DFT results

According to DFT (r2SCAN), Ca2GeCrO5 in Cm has a net magnetic moment μ of 0.1 μ_B/atom. At the DFT (PBE) level, Os$_2$LiK$_2$O$_6$ in R$\bar{3}$, rhombohedral (under uniaxial strain of -1.6% in the [0001] direction) shows a strain averaged over the two transverse directions of 0.220 %. At the WC level, silicon carbide in P6$_3$/mmc, hexagonal (remark: doubtful: it includes the strain energy of another functional's geometry) shows a total-energy difference E − E_P63mc of 738.7 meV per atom. According to DFT (PBE), yttrium(III) oxide in R$\bar{3}$c, rhombohedral (-1.5% biaxial strain parallel to (0001)) has a lowest optical phonon frequency at Γ (imaginary shown as negative) of 144.6 1/cm, a direction-averaged optical dielectric constant of 4.129, a directionally averaged long-wavelength refractive index of 2.032 and a birefringence (n$_e$ − n$_o$) of -0.045. Experiment gives unstrained Y2O3 (Ia-3) an electronic permittivity of 3.7 (square of refractive index) and a refractive index of 1.859 (at 4000 nm, 295 K). According to DFT (LDA), CrTaN$_2$ in P3m1, trigonal (in the unit cell of TaNbN$_2$) has a DOS within ~0.2 eV of E$_F$ of 0.622 states/eV per atom, an average v$_F$ of 2.822 10⁵ m/s, a spin polarization near E$_F$ of 3.20 % and a largest atomic spin magnetic moment of 2.097 μB. According to DFT (LDA), BiRuO3 in R3c (-0.8% biaxial strain in the (0001) plane) has an atomic volume of 12 A^3/atom. According to DFT (PBE), Zn$_5$C$_2$Te in P$\bar{6}$2m, hexagonal (-1% biaxial strain parallel to (0001)) has an E(ε) − E(0) of 1.642 meV per atom and a mean biaxial stress (tension positive) of -1.550 GPa. At the SevenNet-l3i5 (machine-learned potential) level, Hf$_2$BiLiO$_6$ in P4/mmm, tetragonal shows an enthalpy of formation of -2.6 eV atom⁻¹. At the DFT (r2SCAN) level, NiCoWMn in Fmmm, orthorhombic shows a total density of states (TDOS) at E$_F$ of 1.073 states/eV per atom. At the DFT (LDA) level, Sn$_4$Ni$_3$Pt in R3m, rhombohedral shows an enthalpy of formation of -0.2 eV atom⁻¹. According to PBE+D3, InGaZnO4 in R3m has a calculated min. direct gap of 1.278 eV. Experimentally, InGaZnO4 (R-3m) has a band gap of 3.5 eV (single crystal). At the DFT (PBEsol) level, manganese monosulfide in Cmc2$_1$, orthorhombic (under uniaxial strain of +0.75% in the [100] direction) shows a net magnetic moment μ of 0.0 μ_B/atom. According to hybrid DFT (HSE06), PbTiO2S in P4mm has a calculated band-gap energy of 1.9 eV. According to DFT (LDA), β-tin(II) sulfide (under uniaxial strain of +2.4% in the [001] direction) has an atomic volume of 23 A^3/atom. Experimentally, unstrained SnS (Pnma) has a volume of 24.54 Å³/atom (diffraction). According to vdW-DF-cx, B1 yttrium monoselenide (external pressure of 2 GPa) has a calculated band-gap energy of 0.0 eV. When YSe (Fm-3m) at ambient pressure is measured, the band gap is 0 eV (a metal, no gap). According to DFT (PBE), ZnCd$_2$BeSe$_4$ in Pm, monoclinic has an enthalpy of formation of -0.6 eV atom⁻¹. According to WC, Ni$_7$FeMn$_6$ in P4/mmm, tetragonal (-4.5% biaxial strain parallel to (001)) has a net magnetic moment μ of 2.1 μ_B/atom. According to DFT (PBEsol), InCuPd$_2$ in P3m1, trigonal (remark: doubtful) has a DOS within ~0.4 eV of E$_F$ of 0.759 states/eV per atom. According to DFT (LDA), Zn$_6$MgO$_7$ in Imm2, orthorhombic has an orientationally averaged effective hole mass (harmonic average) of 0.588 m_e. According to PBE0@PBE, NbKSe$_3$ in R3m, rhombohedral has a calculated min. direct gap of 2.339 eV. At the DFT (r2SCAN) level, GeSi$_5$N$_8$ in Pm, monoclinic (remark: doubtful: it includes the strain energy of another functional's geometry) shows an enthalpy of formation of -1.1 eV atom⁻¹. According to DFT (PBEsol), SiGe in Cm, monoclinic (under uniaxial strain of +1.5% in the [100] direction) has an atomic volume of 22 A^3/atom. According to PET-OMat-S (machine-learned potential), Cr$_4$AlCuS$_8$ in F$\bar{4}$3m, cubic (+2% (111) biaxial strain, out-of-plane dimension fixed) has an E(ε) − E(0) of 8.497 meV per atom and a mean biaxial stress (tension positive) of 3.776 GPa. At the SevenNet-0 (machine-learned potential) level, SrAl2HfO6 in R32 (remark: without LO-TO splitting) shows a highest phonon wavenumber at q = 0 (without LO–TO splitting) of 788 1/cm. According to rev-vdW-DF2, ReWS$_4$ in P$\bar{6}$m2, hexagonal has an atomic volume of 18 A^3/atom. According to DFT (r2SCAN), InAl2N3 in Cmc21 (+2% biaxial strain in the (001) plane, other dimensions held) has an avg. NN distance r$_{NN}$ of 1.963 Å, a minimum first-shell distance around N of 1.915 Å and a d$_{max}$ from N to its first coordination shell of 1.924 Å. At the PBE0@PBE level, GaAlAs2 in P3m1 shows a calculated band-gap energy of 2.2 eV. According to DFT (PBEsol), In$_2$GeHfO$_7$ in Cm, monoclinic (+3% biaxial strain parallel to (001)) (remark: doubtful) has an orientationally averaged effective hole mass (harmonic average) of 2.148 m_e. At the hybrid DFT (HSE06) level, GaAlPBi in Pmm2, orthorhombic shows a calculated min. direct gap of 0.373 eV. According to DFT (r2SCAN), a sheet of Sb2STe2 (+1.2% biaxial strain in its plane) has an E(ε) − E(0) of 1.180 meV per atom and a mean in-plane 2D stress (positive = tensile) of 0.528 N/m. According to LDA (VWN), Fe$_6$ZrGe$_6$ in P6/mmm, hexagonal (-1.2% biaxial strain parallel to (11$\bar{2}$0)) has a DOS within ~0.4 eV of E$_F$ of 1.085 states/eV per atom, a spin polarization near E$_F$ of -37.22 % and a largest atomic spin magnetic moment of 1.429 μB. In experiments on unstrained Fe6ZrGe6 (P6/mmm), the ordered moment is 1.96 μB (for Fe, 2 K, powder neutron diffraction). According to PET-OMat-S (machine-learned potential), CoCdO$_2$ in P$\bar{4}$m2, tetragonal (remark: not the ground state) has a lowest optical phonon frequency at Γ (imaginary shown as negative) of 97.56 1/cm.